Formula	Symmetry	Case	Theory	Remark	Computed band gap Eg [eV]	measured
Rh2O3(II)-type In2O3	-	-	SCAN	-	1.49	In2O3 (cubic, Ia-3): band gap = 2.8 eV (direct)
Bi4S3Te3(010) surface	Cm, #8	8.4 Å thick	RPBE+D3	-	0.96	bulk Bi2Te1.5S1.5 (alloy, R-3m): band gap = 0.2 eV (ARPES at 10-80 K)
TiO2	Pnma	-	HSE	-	4.55	TiO2 (phase not stated): band gap = 3.03 eV (0 K, direct)
Na4BaSrCd2Sb4	Pm, #6	-	r²SCAN	-	0.52	-
LiSi2N3(110) surface	Cmc21, #36	13.7 Å thick	HSE06@PBE	-	5.09	bulk LiSi2N3 (Cmc21): optical gap = 6.4 eV (the energy of exciton creation, at an unstated temperature, by diffuse reflectance)
MgSiO3	R3c	(11-20) surface, 9.7 Å film	r²SCAN+rVV10	-	4.31	bulk MgSiO3 (enstatite, Pbca): band gap = 8.8 eV (300 K, normal-incidence specular reflectance)
Ga3P2As	P3m1, #156	-	GLLB-SC	-	2.08	-
pyrochlore Lu2Zr2O7	Fd-3m, #227	-	PBE0	-	4.55	-
Al2Cd	I4/mmm	(100) surface, 10.6 Å film	GGA-PBE	-	0.00	-
Sb2Se2Te	R3m, #160	sheet, layer count 3	GGA-PBE	-	0.15	-
TiSn2S4Se2	Cm	sheet, 2 layers	rVV10	doubtful: the gap is so narrow that the bands may be crossed or inverted	0.07	-
CuAg5GaSn	Amm2	-	GGA-PBEsol	-	0.00	-